Simulation summary

Crystal, Symmetry, System, Theory, Result, measured
Ca5In4Al, P4/mmm, on the lattice of Ca5Mg4Al, r2SCAN+SOC, DOS near E_F (about ±0.2 eV) 0.438 states/eV per atom, -
BiO₂, #15, +2% biaxial strain in the (001) plane, evGW0@r2SCAN, computed band gap 2.3 eV, unstrained BiO2 (C2/c): optical gap 2.0 eV (at an unstated temperature)